| crystal | symmetry | system | method | result | experiment |
|---|---|---|---|---|---|
| CsRaBiThO6 | F-43m | - | r²SCAN | cell volume per atom 17.4 A^3/atom | - |
| CrWO3 | R-3 | - | r²SCAN+U | D_calc 9.26 g/cc | - |
| Pb2ZrTiO6 | R3 | - | HSE06 | theoretical E_gap 3.75 eV | - |
| KI3 | Pnma | - | r²SCAN+rVV10 | shear modulus 5 GPa; elastic modulus (E) 14 GPa | - |
| AgSrScTe3 | Cmcm | - | r²SCAN+rVV10 | magnetization M 0.00 μB per atom | - |
| Li2Si2Se5 | P21 | - | r²SCAN+rVV10 | D_calc 3.68 g/cc; ΔE vs. competing phases 15 meV atom⁻¹; cohesive energy (E_coh) 3.75 eV per atom | - |
| KCrSnO4 | Pm | - | r²SCAN+U | D_calc 4.40 g/cc; ΔE vs. competing phases 19 meV atom⁻¹ | - |
| LuAcS3 | Pnma | - | HSE06 | theoretical E_g^dir 1.51 eV | - |
| MoCr2C2N | R-3m | - | PBE | bulk modulus B_0 339 GPa | - |
| BaSnS2 | P21/c | - | r²SCAN+rVV10 | formation enthalpy -1.45 eV per atom | - |
| CaSnN2 | R-3m | - | PBE | formation enthalpy -0.40 eV per atom | - |
| LaBe2H7 | P41212 | - | r²SCANh | theoretical E_gap 3.30 eV | - |
| Ni(OH)3 | R3 | compare: mixture | PBE | equilibrium volume V_0 (GGA-PBE) 7.14 A^3/atom; formation energy (DFT-PBE) -0.876 eV per atom; largest local magnetic moment in PBE 1.14 Bohr magnetons | Ni(OH)3 (phase not stated): formation enthalpy -162.1 kcal/mol (298 K) |
| TaW6Os2Ga | R3m | - | r²SCAN | shear modulus 150 GPa; elastic modulus (E) 386 GPa | - |
| Na2BeSnS4 | Pc | - | r²SCAN | cell volume per atom 22.8 A^3/atom | - |
| MoN2Cl4 | I4/m | - | r²SCAN+U+rVV10 | theoretical E_g^dir 1.34 eV | - |
| ZrTi2O | Cmmm | - | r²SCAN | magnetization M 0.00 μB per atom | - |
| LiBeN | Pmn21 | - | r²SCAN+rVV10 | cell volume per atom 8.1 A^3/atom | LiBeN (P21/c): volume 8.58 Å³/atom (diffraction) |
| Gd3BiO3 | C2/m | - | r²SCAN | D_calc 8.81 g/cc; ΔE vs. competing phases 9 meV atom⁻¹; cohesive energy (E_coh) 6.23 eV per atom | - |
| NaLu3O5 | Cm | - | r²SCAN+rVV10 | magnetization M 0.00 μB per atom | - |
| BaSr2PbF8 | I4/mmm | - | r²SCAN0 | theoretical E_g^dir 7.95 eV; D_calc 5.42 g/cc; ΔE vs. competing phases 10 meV atom⁻¹ | - |
| alpha-MnO2 | - | - | a study of an altermagnet's splitting in HSE06 (with r²SCAN's k-mesh correction) | average altermagnetic spin splitting (HSE06) 0.086 eV | - |
| WC | R-3m | - | r²SCAN | bulk modulus B_0 403 GPa | WC (P-6m2): bulk modulus 421 GPa |
| K2MgBeF6 | Fm-3m | - | r²SCAN | theoretical E_gap 8.79 eV | - |